Cd7Se2Te5 in R3m, #160 / PET-OMat-S (machine-learned potential) / volume per atom 34.5 Å3/atom
Ti4CN3 in P4/mmm, #123 / GFN1-xTB (tight binding) / volume per atom 9.4 Å3/atom
Zr4S5Se3 in Pm, #6, with the lattice vectors of Pt4S5Se3 / PBE+D3(BJ) / nearest-neighbor distance averaged over all atoms 2.501 Å / average Zr-site bond length (6 nearest neighbors) 2.557 Å
Sn6SeTe5 in P2/m, #10 / r2SCAN meta-GGA / average Sn-site bond length (6 nearest neighbors) 3.157 Å
AlCuCdNi in F-43m, #216 / r2SCAN meta-GGA / DOS near E_F (about ±0.2 eV) 0.377 states/eV per atom / ⟨v_F⟩ 8.685 10⁵ m/s
In6PNAs4 in Pmm2, #25, -2.4% isotropic strain within the (001) plane / PET-OMat-S (machine-learned potential) / elastic strain energy 7.218 meV per atom / ⟨σ_∥⟩ (tension positive) -1.897 GPa
K2BaGeO4 in I-4 / DFT (PBEsol) / formation enthalpy -2.04 eV per atom
BC2N in P2221, #17, under 6 GPa pressure / HSE06@PBE / computed band gap 3.38 eV; vs lab value: BC2N (phase not stated) at ambient pressure: band gap = 2.0 eV
GeSi3 in R3m, #160 / DFT (PBEsol) / volume per atom 21.1 Å3/atom
Al3InSb2As2 in Amm2, #38 / PBE0 / computed minimum vertical band gap 1.667 eV
AlNi2PtCu4 in R-3m, #166, under 3 GPa pressure / MACE-MPA-0 (machine-learned potential) / volume per atom 12.2 Å3/atom
CoRu5 in P-6m2, #187 / DFT (PBEsol) / crystal density 12.11 g/cc / nearest-neighbor distance averaged over all atoms 2.577 Å / cell length a 2.672 Å / c 12.51 Å / average Co-site bond length (12 nearest neighbors) 2.604 Å
SnGeSi2O8 in P3, #143 / WC / computed band gap 3.47 eV
Nb2S3Se in P3m1, #156 / GFN1-xTB (tight binding) / DOS near E_F (about ±0.4 eV) 1.021 states/eV per atom
Cd4S3Te in Cm / DFT-LDA / volume per atom 26.3 Å3/atom
karrooite (MgTi2O5) in Cmcm, +2% biaxial strain in the (001) plane / rigid-ion Morse (force field) / volume per atom 12.0 Å3/atom; vs lab value: unstrained MgTi2O5 (Cmcm): volume = 11.37 Å³/atom (diffraction)
Hf2SSeTe2 in P3m1 / MS2 (remark: doubtful: it includes the strain energy of another functional's geometry) / formation enthalpy -1.16 eV per atom
CoFe6 in C2/m, #12, under uniaxial strain of -0.5% in the [001] direction / MEAM (force field) / volume per atom 11.6 Å3/atom
ZrSiC2 in P3m1, #156 / r2SCAN meta-GGA (remark: without LO-TO splitting) / top zone-centre optical mode 840 cm-1
Al2SeS in Pmn21, #31 / LAK / volume per atom 25.2 Å3/atom
Au3Sr2Sb3O8 in R32, #155 / SevenNet-0 (machine-learned potential) (remark: without LO-TO splitting) / top zone-centre optical mode 424 cm-1
Zr2SiGe in Pmmm, #47 / PW91 / DOS near E_F (about ±0.2 eV) 0.389 states/eV per atom
NbMoSe4, sheet / revPBE / DOS near E_F (about ±0.2 eV) 0.621 states/eV per atom
L10 CuNi in P4/mmm, +3% uniaxial strain along [100] / DFT (PBE) / wavenumber of the lowest-lying optical phonon at the Brillouin zone centre (negative if imaginary) 194.4 cm-1